Calculated properties

Crystal	Space group	System	Functional	Remark	Result	observed
orthorhombic AuGa3	Amm2	-	DFT-PBEsol	-	length of lattice vector a 5.969 Å; unit-cell edge length b 2.882 Å; unit cell dimension c 8.267 Å; volumetric mass density 9.485 g cm⁻³; mean NN distance 2.686 Å; smallest first-neighbour distance of gallium 2.679 Å	-
Mo2Re2S5Se3	Cm	-	PBE+D3(BJ)	-	length of lattice vector a 25.31 Å; unit-cell edge length b 3.156 Å; unit cell dimension c 5.498 Å; volumetric mass density 7.434 g cm⁻³; mean NN distance 2.422 Å; cell angle beta (conventional cell) 102.0 °	-
cubic VFeCoZn	P-43m	-	DFT-PBE	-	length of lattice vector a 5.709 Å	-
orthorhombic Ir2GeSi	Pmn2_1	under uniaxial strain of -3% in the [100] direction	DFT-PBEsol	-	length of lattice vector a 3.260 Å; unit-cell edge length b 5.626 Å; unit cell dimension c 6.361 Å; volumetric mass density 13.81 g cm⁻³; mean NN distance 2.451 Å; smallest first-neighbour distance of germanium 2.475 Å	-
trigonal CsKHfF6	P3m1	(0001) plane strained biaxially by +2.4%	DFT-PBEsol	-	length of lattice vector a 6.315 Å; unit cell dimension c 4.759 Å; volumetric mass density 4.692 g cm⁻³; mean NN distance 2.196 Å; smallest first-neighbour distance of cesium 3.032 Å; maximum first-shell Cs–neighbour separation r_max 3.173 Å	-
tetragonal HgZn2Sn3P6	P-4m2	-	DFT-PBE	-	length of lattice vector a 4.085 Å; unit cell dimension c 17.41 Å; volumetric mass density 4.989 g cm⁻³; mean NN distance 2.481 Å; smallest first-neighbour distance of tin 2.553 Å; maximum first-shell Sn–neighbour separation r_max 2.560 Å	-
brucite-type H2CoO2	-	-	r²SCAN+rVV10	-	length of lattice vector a 3.120 Å; unit cell dimension c 4.512 Å; volumetric mass density 4.057 g cm⁻³; mean NN distance 1.192 Å; smallest first-neighbour distance of oxygen 0.968 Å; maximum first-shell O–neighbour separation r_max 0.968 Å	a = 3.195, c = 4.66 Å (β, C6 type), density = 3.81 g/cm³ (β, C6 type)
Ge3Sn	P-4m2	-1.2% uniaxial strain along [110]	DFT-PBE	-	length of lattice vector a 4.213 Å; unit cell dimension c 6.029 Å; volumetric mass density 5.223 g cm⁻³; mean NN distance 2.562 Å; smallest first-neighbour distance of germanium 2.532 Å; maximum first-shell Ge–neighbour separation r_max 2.651 Å	-
orthorhombic tridymite (SiO2)	C222_1	under uniaxial strain of +0.75% in the [100] direction	DFT-PBE	-	length of lattice vector a 5.064 Å; unit-cell edge length b 8.905 Å; unit cell dimension c 8.422 Å; volumetric mass density 2.102 g cm⁻³; mean NN distance 1.631 Å; smallest first-neighbour distance of silicon 1.625 Å	SiO2 (C2221): a = 5.034, b = 8.755, c = 8.212 Å (diffraction, on the paper's own axes); unstrained SiO2 (α-tridymite, C2221): density = 2.26 g/cm³ (natural mineral)
trigonal MgCdZnO3	P3m1	under uniaxial strain of +1.5% in the [0001] direction	DFT-PBE	-	length of lattice vector a 3.348 Å; unit cell dimension c 8.545 Å; volumetric mass density 5.006 g cm⁻³; mean NN distance 2.028 Å; smallest first-neighbour distance of cadmium 2.189 Å; maximum first-shell Cd–neighbour separation r_max 2.245 Å	-
Ni3Cu3Sn2	R-3m	-	DFT-PBE	-	length of lattice vector a 4.269 Å; unit cell dimension c 20.96 Å; volumetric mass density 9.096 g cm⁻³; mean NN distance 2.558 Å	-
orthorhombic SnGeO4	Cmmm	(001) plane strained biaxially by +0.75%	DFT-PBEsol	-	length of lattice vector a 6.499 Å; unit-cell edge length b 6.611 Å; unit cell dimension c 3.045 Å; volumetric mass density 6.482 g cm⁻³; mean NN distance 1.936 Å; smallest first-neighbour distance of oxygen 1.898 Å	-
Zn2SnGeN4	Pc	at 5 GPa	DFT-PBE	-	length of lattice vector a 5.339 Å; unit-cell edge length b 5.654 Å; unit cell dimension c 8.458 Å; volumetric mass density 6.337 g cm⁻³; mean NN distance 1.934 Å; smallest first-neighbour distance of germanium 1.867 Å	-
LaAgSTe	P21/c	-1.6% biaxial strain in the (010) plane	DFT-PBE	-	length of lattice vector a 6.608 Å; unit-cell edge length b 7.989 Å; unit cell dimension c 7.666 Å; volumetric mass density 6.697 g cm⁻³; mean NN distance 2.675 Å; smallest first-neighbour distance of lanthanum 2.937 Å	-
monoclinic W3Mo	P2/m	(100) plane strained biaxially by -2.4%	DFT-PBE	-	length of lattice vector a 2.817 Å; unit-cell edge length b 4.376 Å; unit cell dimension c 5.137 Å; volumetric mass density 17.23 g cm⁻³; mean NN distance 2.689 Å; smallest first-neighbour distance of tungsten 2.688 Å	-
orthorhombic AgTlTeO3	Iba2	-	rev-vdW-DF2	-	length of lattice vector a 11.15 Å; unit-cell edge length b 15.02 Å; unit cell dimension c 5.084 Å; volumetric mass density 7.612 g cm⁻³; mean NN distance 2.086 Å; smallest first-neighbour distance of tellurium 1.906 Å	a = 10.745 Å (single crystal, single-crystal X-ray diffraction, on the paper's own axes)
tetragonal Ga2Al3N5	I-4m2	at a pressure of 6 GPa	DFT-PBE	-	length of lattice vector a 3.125 Å; unit cell dimension c 22.02 Å; volumetric mass density 4.484 g cm⁻³; mean NN distance 1.905 Å; average nearest-neighbor distance at the 4-coordinate N site 1.912 Å	-
Zr2FeBiTe2	P-4m2	+3% biaxial strain in the (001) plane	DFT-PBEsol	-	length of lattice vector a 4.057 Å; unit cell dimension c 8.354 Å; volumetric mass density 8.485 g cm⁻³; mean NN distance 2.952 Å; smallest first-neighbour distance of tellurium 3.011 Å; maximum first-shell Te–neighbour separation r_max 3.081 Å	-
rhombohedral GaAlO3	R3c	at a pressure of 2.5 GPa	DFT-PBEsol	-	length of lattice vector a 4.872 Å; unit cell dimension c 13.14 Å; volumetric mass density 5.337 g cm⁻³; mean NN distance 1.878 Å	-
Ni4GeSi3	R3	-	DFT-PBEsol	-	length of lattice vector a 6.360 Å; unit cell dimension c 7.897 Å; volumetric mass density 7.053 g cm⁻³; mean NN distance 2.360 Å	-
monoclinic CoPtPdNi	Pm	-	DFT-PBEsol	-	length of lattice vector a 5.321 Å; unit-cell edge length b 2.660 Å; unit cell dimension c 7.687 Å; volumetric mass density 13.63 g cm⁻³; mean NN distance 2.587 Å; cell angle beta (conventional cell) 110.2 °	-
MnCoSn4	I422	+0.75% biaxial strain in the (110) plane	DFT-PBE	doubtful	length of lattice vector a 6.595 Å; unit cell dimension c 5.414 Å; volumetric mass density 8.303 g cm⁻³; mean NN distance 2.780 Å; smallest first-neighbour distance of manganese 2.707 Å; maximum first-shell Mn–neighbour separation r_max 2.826 Å	-
orthorhombic Zr2Ni2ZnGe	Amm2	under uniaxial strain of +1% in the [010] direction	DFT-PBE	-	length of lattice vector a 8.177 Å; unit-cell edge length b 5.180 Å; unit cell dimension c 8.788 Å; volumetric mass density 7.813 g cm⁻³; mean NN distance 2.610 Å; smallest first-neighbour distance of zirconium 2.809 Å	-
WMoTe4	Cm	-1.6% uniaxial strain along [010]	rev-vdW-DF2	-	length of lattice vector a 14.35 Å; unit-cell edge length b 3.485 Å; unit cell dimension c 6.155 Å; volumetric mass density 8.622 g cm⁻³; mean NN distance 2.727 Å; smallest first-neighbour distance of tungsten 2.728 Å	-